| compound | space group | system | measured | method | remark | result |
|---|---|---|---|---|---|---|
| orthorhombic tridymite (SiO2) | C2221 | +2% biaxial strain in the (001) plane | - | PBEsol | - | elastic strain energy 1.586 meV per atom; mean biaxial stress (tension positive) 1.145 GPa |
| rutile-type NiF2 | - | - | ordered moment = 1.96 μB (rutile with small orthorhombic distortion below TN, single crystal, for Ni, 10 K, high-energy nonresonant magnetic x-ray diffraction) | LDA | - | maximum spin magnetic moment on a single atom 1.513 μB |
| rocksalt NaF | - | +2% biaxial strain in (111), no Poisson relaxation | unstrained NaF (Fm-3m): band gap = 11.5 eV (approximate) | r²SCAN | - | computed bandgap energy 6.72 eV |
| AlB3P4 | #44 | - | - | PBE+D3(BJ) | - | volume 16.8 A^3/atom |
| A15 Mo3Ga | - | - | a = 4.944 Å (A15) | PBE | - | unit cell dimension a 4.967 angstrom; crystallographic density Dx 9.690 g/cc; nearest-neighbor distance averaged over all atoms 2.557 angstrom; shortest Ga–X distance (X in the first shell) 2.777 angstrom; longest Ga bond length in the first coordination shell 2.777 angstrom |
| WSSe | - | sheet, uniaxial Δa/a0 = +1%, with a the shortest lattice vector | - | GLLB-SC | - | directionally averaged hole effective mass (harmonic mean) 0.399 m_e |
| W2Mo2S7Se | #6 | - | - | GFN1-xTB (tight binding) | doubtful: it relaxed to a cell whose proportions differ from the given one's by over 8% | lowest zone-center optical phonon frequency (negative if imaginary) 22.77 1/cm |
| LaFeNi4 | #187 | +2.4% biaxial strain in (11-20), no Poisson relaxation | - | CHGNet 0.3.0 (machine-learned potential) | - | elastic strain energy 15.42 meV per atom; mean biaxial stress (tension positive) 6.746 GPa |
| Pt | - | -1% equibiaxial strain in (001) | - | rev-vdW-DF2 | - | DOS near EF (about ±0.2 eV) 1.824 states/eV per atom; mean magnitude of the group velocity on the Fermi surface 4.167 10⁵ m/s; elastic strain energy 2.064 meV per atom; mean biaxial stress (tension positive) -2.509 GPa |
| FePt2Ni4 | R-3m | - | - | PBE | - | volume 12.8 A^3/atom |
| NbSeTe | #156 | - | - | optB86b-vdW | - | DOS near EF (about ±0.4 eV) 0.752 states/eV per atom |
| LiMg2 | #164 | uniaxially strained by +0.75% along [11-20] | - | PBEsol | - | volume 21.7 A^3/atom |
| Ba2ZrTiO6 | #225 | uniaxially strained by -0.5% along [111] | - | PBE | - | computed direct band gap 2.309 eV |
| Ge2As2Te5 | #164 | +2.4% equibiaxial strain in (0001) | - | rev-vdW-DF2 | - | volume 28.2 A^3/atom |
| MgZn2Se3 | #156 | - | - | MACE-MPA-0 (machine-learned potential) | - | modulus of rigidity (Hill average) 22.12 GPa; VRH Young's modulus 58.19 GPa; elastic tensor component C11 88.95 GPa; elastic tensor component C12 37.63 GPa; elastic tensor component C13 30.69 GPa; elastic tensor component C33 96.23 GPa |
| K2CoMnF8 | #14 | - | - | r²SCAN | - | net magnetic moment μ 0.00 μB per atom |
| ordered Ga0.75Al0.25N | #166 | +1.5% equibiaxial strain in (0001) | - | PBE | - | electron band mass 0.25 m_e |
| RbRe2O6 | Fd-3m | - | - | PBEsol | - | ΔEf -1.67 eV per atom |
| AlAs | - | +1% biaxial strain in (001), no Poisson relaxation | unstrained AlAs (zinc blende, F-43m): highest zone-centre phonon = 363 cm⁻¹ (Raman) | WC | without LO-TO splitting | maximum zone-center phonon frequency (no LO-TO splitting) 346 1/cm |
| Mg10AlAs | #38 | - | - | SevenNet-l3i5 (machine-learned potential) | - | ΔEf -0.02 eV per atom |
| ZnSe | - | - | band gap = 2.7 eV (p-type) | GW (G0W0@PBE) | - | computed direct band gap 2.397 eV |
| Ni4AgPdSn2 | #160 | - | - | PBEsol | - | volume 14.1 A^3/atom |
| Ag2TaNbS6 | #83 | at 6 GPa | - | PBE | - | volume 19.2 A^3/atom |
| Mg2CdPAs | #156 | at the lattice parameters of Mg2ZnPAs | - | PBE | - | lowest zone-center optical phonon frequency (negative if imaginary) 119.8 1/cm |